Formula & Space group & Case & Functional & Remark & Result & expt. \\
\hline
CdAuAlO4 & R3m & - & WC & doubtful: it includes the strain energy of another functional's geometry & enthalpy of formation -1.26 eV/atom & - \\
ScNbSn4 & F222 & +1% equibiaxial strain in (010) & PET-OMat-S (machine-learned potential) & - & strain energy per atom 2.600 meV/atom; mean biaxial stress (tension positive) 1.823 GPa & - \\
ZrVSe2Te2 & Pm & [010]–[001] shear strain: +6.75% & LDA & - & near-Fermi-level density of states (DOS, window half-width ≈ 0.2 eV) 0.584 states/eV per atom; spin polarisation of the electronic states near the Fermi level 58.65 %; largest local spin magnetic moment μ_spin 1.552 μ_B & - \\
MgSnN2 & P-4m2 & - & HSEsol & - & theoretical band gap E_g 1.80 eV & MgSnN2 (alloy, Fm-3m): band gap = 2.3 eV \\
K2TaNbO6 & R3m & +1.5% equibiaxial strain in (0001) & PBE0@PBE & - & theoretical band gap E_g 4.90 eV & unstrained KTa0.5Nb0.5O3 (alloy): band gap = 3.6 eV \\
YPb2TaO6 & Amm2 & +4.5% axial strain along [010] at fixed cross-section & PBE0 & - & theoretical smallest valence-to-conduction band gap at the same k-point 4.766 eV & - \\
C15 ZrV2 & Fd-3m & +1% biaxial strain in the (110) plane & revPBE & - & near-Fermi-level density of states (DOS, window half-width ≈ 0.2 eV) 1.879 states/eV per atom & - \\
SrCuNiAs2 & I-4m2 & +2.25% biaxial strain in the (110) plane & PBEsol & - & out-of-plane strain ε_⊥ for the (110) orientation -1.983 % & - \\
ZrTi6N7 & R-3m & under uniaxial strain of +0.75% in the [1-100] direction & PBE & - & atomic volume 10.0 Å³ per atom & - \\
27R-SiC & - & under uniaxial strain of +2% in the [1-100] direction & PBEsol & - & cell length a 3.123 Å; cell length c 67.92 Å; ρ 3.171 g/cm³; average nearest-neighbor distance ⟨d_NN⟩ 1.892 Å; smallest first-neighbour distance of carbon 1.891 Å; d_max from C to its first coordination shell 1.909 Å & unstrained SiC (27R, R3m): a = 3.08, c = 68 Å, density = 3.21 g/cm³ \\
TiSi3C4 & P-4m2 & - & PBEsol & - & cell length a 3.126 Å; cell length c 8.978 Å; ρ 3.409 g/cm³; average nearest-neighbor distance ⟨d_NN⟩ 1.906 Å; smallest first-neighbour distance of titanium 2.010 Å; d_max from Ti to its first coordination shell 2.010 Å & - \\
TaSbO5 & Amm2 & - & PBEsol & - & atomic volume 13.8 Å³ per atom & - \\